Computed values

Formula  Symmetry  Case  Functional  Remark  Result  lab value
ZnCd5S5Se  P2, no. 3  -1.5% [001] uniaxial strain  GGA-PBEsol  -  volume per atom 24 Å3/atom  -
CoPd  P-6m2  +1.5% uniaxial strain along [0001], other dimensions held  MACE-MPA-0 (machine-learned potential)  without LO-TO splitting  ω_max(Γ) 209 cm-1  -
NbTaV2O8  Imm2, no. 44  FM  RPBE  -  total magnetic moment per atom 0.3 μB/atom  -
delafossite CoPtO2  -  -  DFT-LDA  doubtful  electronic DOS in a window of about ±0.2 eV centered on the Fermi energy 0.155 states/eV per atom; mean magnitude of the group velocity on the Fermi surface 6.595 10⁵ m/s  -
high-temperature Ru2Ge3  -  (001) biaxial strain, ε = -0.75%  HSE06@PBE  -  calculated Eg (direct) 0.886 eV  unstrained Ru2Ge3 (high-temperature, P-4c2): band gap = 0.34 eV (thermal gap)
Pt  Fm-3m, no. 225  at p = 3 GPa  EAM (force field)  -  volume per atom 15 Å3/atom  Pt (Fm-3m) at ambient pressure: volume = 15.09 Å³/atom (diffraction)
Ag3Ta  Pm-3m, no. 221  -3% [111] uniaxial strain  GGA-PBE  doubtful  E_strain 5.492 meV atom⁻¹  -
Cd2SO  P4/mmm, no. 123  (110) plane strained biaxially by +1%, remaining dimensions unchanged  r²SCAN  -  E_strain 2.395 meV atom⁻¹; average in-plane stress (tensile positive) 2.226 GPa  -
Mo2S2SeTe  P3m1  -2% uniaxial strain along [0001]  PET-MAD-S 1.6+D3(BJ) (machine-learned potential)  -  softest optical mode frequency at q = 0 (negative if unstable) 34.83 cm-1  -
BC8 Sn  -  -1% [001] uniaxial strain  rev-vdW-DF2  -  volume per atom 34 Å3/atom  unstrained Sn (I41/amd): volume = 27.05 Å³/atom (diffraction)
W3NbSe6Te2  Pm, no. 6  -  r²SCAN  doubtful  electronic DOS in a window of about ±0.4 eV centered on the Fermi energy 0.255 states/eV per atom  -
HfSiSe  P4/nmm, no. 129  (001) biaxial strain, ε = -2%  HSE  -  calculated Eg 0.0 eV  -
ZrTi2Ba3O9  Cmmm, no. 65  (001) plane strained biaxially by -2.4%, remaining dimensions unchanged  GGA-PBE  -  average electron effective mass 0.63 mₑ  -
Hf2TiVO8  Cm  +3.6% biaxial strain in the (001) plane  GGA-PBEsol  -  longest center-to-vertex distance in the V coordination polyhedron 1.667 angstrom; perpendicular strain ε⊥ along the (001) normal -1.945 %  -
La2Mn3Ir3Ge4  P2/m  -  MACE-MPA-0 (machine-learned potential)  -  bulk modulus B 112 GPa  -
BaSrV2S6  P-6m2  -  SevenNet-l3i5 (machine-learned potential)  -  ΔEf -1.3 eV atom⁻¹  -
HgMg3F8  Pmmm, no. 47  -  HSE06@PBE  -  calculated Eg 4.8 eV  -
WMg2B6  P6/mmm, no. 191  -  GGA-PBEsol  -  volume per atom 9 Å3/atom  -
BiSbTe3  -  sheet  DFT-LDA  -  E_vac − E_VBM 5.3 eV  -
MoCr2NbN4  Pmm2, no. 25  -  GGA-PBE  -  electronic DOS in a window of about ±0.2 eV centered on the Fermi energy 0.498 states/eV per atom  -
WMoO6  P4mm, no. 99  (001) biaxial strain, ε = -1.6%  SevenNet-0 (machine-learned potential)  -  softest optical mode frequency at q = 0 (negative if unstable) -110.6 cm-1  -
AlYO3  R-3c, no. 167  -  GGA-PBE  doubtful: it includes the strain energy of another functional's geometry  ΔEf -3.3 eV atom⁻¹  AlYO3 (perovskite, Pnma): formation enthalpy = -1813.4 kJ/mol (298 K)
HgAg2Ge  F-43m, no. 216  -  revPBE  -  calculated Eg 0.0 eV  -
HfZrO4  I-4m2, no. 119  -  GGA-PBEsol  -  density 6.571 g/cm³; average distance from each atom to its closest neighbor 2.061 angstrom; length of lattice vector a 3.993 angstrom; c-axis lattice parameter 10.58 angstrom; average Hf-site bond length (6 nearest neighbors) 2.079 angstrom  -
sederholmite (NiSe)  -  at p = 7.5 GPa  SCAN  -  electronic DOS in a window of about ±0.2 eV centered on the Fermi energy 0.585 states/eV per atom; mean magnitude of the group velocity on the Fermi surface 4.360 10⁵ m/s  -
SnTiCaSrO6  I-4, no. 82  -  GGA-PBEsol  -  calculated Eg (direct) 2.844 eV  -
GaAs  F-43m  on the lattice of GaP  PW91  doubtful  average high-frequency dielectric constant 12.20; isotropically averaged refractive index n(λ → ∞) 3.493  unstrained GaAs (F-43m): refractive index = 3.42 (at 1250 nm, 298 K); unstrained GaAs (cubic, F-43m): electronic permittivity = 10.9
GaAlAsSb  R3m  -  GGA-PBE  -  softest optical mode frequency at q = 0 (negative if unstable) 52.17 cm-1  -
CuAlC2O6  R-3  -1.5% biaxial strain in the (0001) plane  HSE03  -  calculated Eg (direct) 3.143 eV  -
Zr3Cu2Zn  Fd-3m  -  GGA-PBEsol  -  electronic DOS in a window of about ±0.4 eV centered on the Fermi energy 1.004 states/eV per atom  -
ZrSnS4  -  sheet  optB88-vdW  -  E_vac − E_VBM 6.8 eV  -
CaH2  Fm-3m, no. 225  at p = 3 GPa  AM05  without LO-TO splitting  ω_max(Γ) 975 cm-1  -